First-principles data

cubic perovskite lanthanum aluminium oxide, -4.5% uniaxial deformation along [111], cell otherwise fixed by TPSS -> computed lowest direct bandgap 3.361 eV; vs measured: unstrained LaAlO3 (R-3c): band gap 5.6 eV (single crystal, optical measurement)